With r2SCANh, we obtain for YBi7Ti16O44 in P1 a computed bandgap of 3.4 eV.

Calculations on monazite-type O4PY with hybrid DFT (HSE06) yield a computed bandgap of 7.6 eV. In experiments on O4PY (I41/amd), the optical gap is 8.55 eV (powder, 7 K, exciton peak in VUV luminescence excitation spectrum).

With hybrid DFT (HSE06), we obtain for ZnSnSbP in Cc a computed bandgap of 0.9 eV.

With DD-RSH-CAM with spin-orbit coupling, we obtain for Ag2Al2Se3Te in C2 a computed bandgap of 2.6 eV.

Calculations on Ga2P4Sr3 in C2/c with hybrid DFT (HSE06) yield a computed bandgap of 1.8 eV.

Calculations on Ag3F7Mn in P4/mbm with hybrid DFT (HSE06) yield a computed bandgap of 3.0 eV.

With DFT (r2SCAN), we obtain for Ba24Mo7O48V in P1 a computed bandgap of 1.1 eV.

Calculations on BaN6 in P21/m with hybrid DFT (HSE06) yield a computed bandgap of 5.1 eV.

Calculations on MoO5Pb2 in C2/m with hybrid DFT (HSE06) yield a computed bandgap of 3.6 eV. When MoO5Pb2 (C2/m) is measured, the band gap is 4.25 eV (single crystal, optical absorption edge).

Calculations on Ag24AuP7Te32 in P1 with hybrid DFT (HSE06) yield a computed bandgap of 0.3 eV.

Calculations on CoNiGa2 in P4/mmm (no spin) with DFT (r2SCAN) yield a computed bandgap of 0.0 eV.

Calculations on AsBiSe3 in Pnma with optB86b-vdW yield a computed bandgap of 0.4 eV.

Calculations on ZnGaAsS in Pmn21 with DD-RSH-CAM with spin-orbit coupling yield a computed bandgap of 2.2 eV.

With hybrid DFT (HSE06), we obtain for α-BaZr(PO4)2 in C2/m a computed bandgap of 6.2 eV.

With hybrid DFT (HSE06), we obtain for Pb27RhTi2O33 in P1 a computed bandgap of 1.2 eV.

Calculations on LiMgBO3 in C2/c with hybrid DFT (HSE06) yield a computed bandgap of 6.8 eV.

With DD-r2SCANH with spin-orbit coupling, we obtain for GaO in Pbca a computed bandgap of 4.1 eV.

With hybrid DFT (HSE06), we obtain for CdBe2Se3 in Fdd2 a computed bandgap of 3.4 eV.

With G0W0 with spin-orbit coupling, we obtain for Ag2BeGeS4 in I-4 a computed bandgap of 2.8 eV.

With DFT (r2SCAN), we obtain for Hf5Si4 in P41212 a computed bandgap of 0.0 eV.

With hybrid DFT (HSE06), we obtain for Cd3Hg2S4Se in Cm a computed bandgap of 1.1 eV.

With DFT (r2SCAN), we obtain for Fe4Ir3 in C2/m a computed bandgap of 0.0 eV.

Calculations on rhombohedral K2O3Sn2 in R-3m with r2SCAN+rVV10 yield a computed bandgap of 1.2 eV.

With hybrid DFT (HSE06), we obtain for chalcopyrite As2MgSi in I-42d a computed bandgap of 1.8 eV. Measurements on As2MgSi (I-42d) find a band gap of 1.83 eV.